Calculated properties

Calculations on wurtzite AlN in P63mc with PET-OMAD-S (machine-learned potential) yield an E_form of -1.5 eV atom⁻¹. Experimentally, it has a formation enthalpy of -318 kJ/mol (298.15 K). With PBEsol+U, we obtain for ordered Ge0.875Si0.125 in P3m1, no. 156 a calculated gap between the highest occupied and lowest unoccupied levels of 0.045 eV. With r²SCAN, we obtain for the (001) facet of LaYO3 in C2/m, no. 12 (t_film = 11.4 Å) an electron affinity of 1.2 eV. With optB88-vdW, we obtain for a 2D slab of ZrTiS2Se2 in Pm, no. 6 (2 ML) (remark: doubtful) a VBM depth below vacuum of 5.6 eV. With PBEsol, we obtain for a neutral Au vacancy (site 1 of 2) in Pt3Au2Ag in Amm2, no. 38 (36-atom supercell, referenced to the pure elements) a formation energy of 0.8 eV. With WC, we obtain for PdPt5Ga2 in I4/mmm (remark: doubtful: it includes the strain energy of another functional's geometry) a mixing energy relative to Pt3Ga and Pd3Ga in the Pm-3m structure of -3.362 meV atom⁻¹. Calculations on a neutral B interstitial in Ta4Co2N in Fd-3m, no. 227 (28-atom supercell, referenced to the pure elements) with PBE yield a formation energy of 0.6 eV. Calculations on Ga2Al2PNSb2 in P2 with PBEsol yield an aggregate shear-wave velocity V_S of 2.176 km s⁻¹ and a Debye temperature derived from elastic moduli of 264.4 K. Calculations on FeCu3 in P4/mmm, no. 123 with EAM (force field) (remark: without LO-TO splitting) yield a highest Γ-point phonon frequency of 277 cm-1. Calculations on a neutral Si vacancy (site 3 of 3) in ordered Sn0.4Si0.6C in R3m, no. 160 (30-atom supercell) with PBE (remark: doubtful: the moment doesn't fit the electron count, so bands are partly filled on this k-mesh) yield a net magnetic moment of the simulation cell (spin only) of 1.678 μB and a largest local spin magnetic moment μ_spin of 0.714 μB. Calculations on the (0001) facet of hexagonal TaSi2 (t_film = 11.0 Å) with LDA (remark: doubtful: it includes the strain energy of another functional's geometry) yield a surface energy of 2.8 J m⁻². Calculations on a 2D slab of Mo3WSe2Te6 with r²SCAN (remark: doubtful) yield a VBM depth below vacuum of 4.6 eV. Calculations on ScBiO2Se in Cmcm, no. 63 with PBEsol yield an E_form of -2.0 eV atom⁻¹. With r²SCAN, we obtain for the (11-20) facet of TaWN2 in P3m1, no. 156 (t_film = 7.6 Å) a density of states within about 0.2 eV of the Fermi energy of 0.391 states/eV per atom. With HSE06, we obtain for the (110) facet of zinc-blende InAs (t_film = 17.2 Å) a VBM depth below vacuum of 5.2 eV. Measurements on the (110) surface of InAs (F-43m) find an ionisation energy of 5.31 eV (single crystal, (110) face, 2.5e+15 carriers per cm³, 300 K, photoelectric emission). With PBEsol, we obtain for CsKH2F4 in I422, no. 97 (remark: without LO-TO splitting) a highest Γ-point phonon frequency of 1634 cm-1. With PW91, we obtain for a film, in (010) orientation, of HfNi (approximately 15 Å thick) a work function of 3.9 eV. With PET-OMAD-S (machine-learned potential), we obtain for the (100) surface of CuBiOTe in P4/nmm (8.0 Å film) a surface energy of 0.4 J m⁻². With PBE, we obtain for the (0001) facet of hcp Cu in P63/mmc, no. 194 (t_film = 10.5 Å) a surface energy of 1.3 J m⁻². Experiment gives Cu (Fm-3m) a mean surface energy of 1.725 J/m² (crystal-vapor). Calculations on HfV2H4 in I41/a, no. 88 with PBE yield a volume per atom of 8 Å^3/atom. Calculations on ordered Sn0.0625Ge0.0625Si0.875 in P-4m2, no. 115 with LDA yield a calculated largest spacing between adjacent energy levels near the Fermi level of 0.235 eV and a calculated gap between the highest occupied and lowest unoccupied levels of 0.235 eV. With PBE+D3(BJ), we obtain for the (11-20) facet of hexagonal CdTe (t_film = 11.6 Å) an electron affinity of 4.0 eV. In the lab, CdTe (F-43m) shows an electron affinity of 4.28 eV. Calculations on a substitutional Ga impurity at the Si site (site 2 of 5) in ordered Si2.5Ge0.5N4 in Cc, no. 9 (1-in-10 replacement) with r²SCAN (remark: doubtful: the moment doesn't fit the electron count, so bands are partly filled on this k-mesh) yield a net magnetic moment of the simulation cell (spin only) of 0.500 μB and a largest local spin magnetic moment μ_spin of 0.219 μB. Calculations on a 2D slab of InSbSe3 in R3m, no. 160 (2 ML) with PBE+D3(BJ) yield a cleaving energy of 0.4 J m⁻². Calculations on a neutral S-on-Se antisite in Sr4Se3S in Pm-3m (32-atom cell, from the pure elements) with revPBE+D3(BJ) yield a formation energy of -0.5 eV. With PBEsol, we obtain for ordered Zr0.5Ti0.5O2 in Pc, no. 7 a shortest nearest-neighbor distance of 1.833 Å. Calculations on VW in Pm-3m, no. 221 with PBEsol yield a theoretical density of 13.75 g/cc, an average nearest-neighbour interatomic distance of 2.641 Å, a V–neighbour distance averaged over the 8 closest atoms of 2.641 Å and a W–neighbour distance averaged over the 8 closest atoms of 2.641 Å. With PBE+D3(BJ), we obtain for a 2D slab of WReS2Te2 in Pm, no. 6 (1 layer thick) an average nearest-neighbour interatomic distance of 2.494 Å, a geometric thickness (center to center of the outermost atoms) of 3.946 Å, a lattice constant a of 3.249 Å and a b of 5.708 Å. Calculations on a neutral Li interstitial in HfNbS4 in P-3m1, no. 164 (24-atom supercell) with r²SCAN+D3(BJ) yield a density of states within about 0.4 eV of the Fermi energy of 0.374 states/eV per atom. Calculations on a substitutional Cu impurity at the Zn site in ordered Mg0.75Zn0.25O in Pm-3m, no. 221 (1-in-4 replacement) with HSE06 (remark: doubtful) yield a net magnetic moment of the simulation cell (spin only) of 1 μB and a largest local spin magnetic moment μ_spin of 0.673 μB. With LDA, we obtain for the (11-20) facet of GaAlO3 in R3c, no. 161 (t_film = 9.7 Å) an electron affinity of 5.0 eV. With PBE, we obtain for a neutral As vacancy in cristobalite-type BAsO4 (30-atom supercell) a net magnetic moment of the simulation cell (spin only) of 1 μB and a largest local spin magnetic moment μ_spin of 0.144 μB.